First-principles data

LDA run on Hf3TiCN3 in Pm-3m finished: volume = 11.0 Å³ per atom
Tersoff (force field) run on hexagonal-diamond Ge, +1% uniaxial strain along [1-100] finished: volume = 22.8 Å³ per atom [expt.: unstrained Ge (Fd-3m): volume = 22.64 Å³/atom (298 K, diffraction)]